Computed values

According to hybrid DFT (HSE06), MgZnNF (space group P$\bar{6}$m2) (biaxially strained by -3% in the (0001) plane) has a calculated smallest direct gap of 0.891 eV. According to DFT (LDA), Pb$_{2}$HfTiO$_{6}$ (space group P4/mmm) has a calculated smallest direct gap of 1.532 eV. According to rSCAN, a two-dimensional structure of Mo$_{2}$SSe$_{3}$ (under an in-plane biaxial strain of -1.5%) has a calculated smallest direct gap of 1.703 eV. According to DFT (LDA), La$_{3}$Ti$_{2}$N$_{3}$O$_{4}$ (space group I$\bar{4}$m2) (at 4 GPa) has a calculated smallest direct gap of 0.834 eV. At the GW (G0W0@PBE) level, BN (space group P-6m2) (+4.5% biaxial strain in the (0001) plane, other dimensions held) shows a calculated smallest direct gap of 5.604 eV. In the lab, BN (hexagonal (h-BN), P63/mmc) shows a smallest direct gap of 6.4 eV (film, 300 K, photocurrent spectroscopy). At the PBE0 level, tetragonal Ruddlesden-Popper Sr$_{3}$Hf$_{2}$O$_{7}$ shows a calculated smallest direct gap of 6.229 eV. At the DFT-PBEsol level, hexagonal CdTe (space group P6$_{3}$mc) ([1$\bar{1}$00] axis strained by +1.5%, remaining dimensions unchanged) shows a calculated smallest direct gap of 0.655 eV. Measurements on CdTe (P63mc) find a band gap of 1.47 eV (film, UV-Vis absorption). According to DFT-PBEsol, cubic perovskite SnHfO$_{3}$ (at 6 GPa) has a calculated smallest direct gap of 1.675 eV.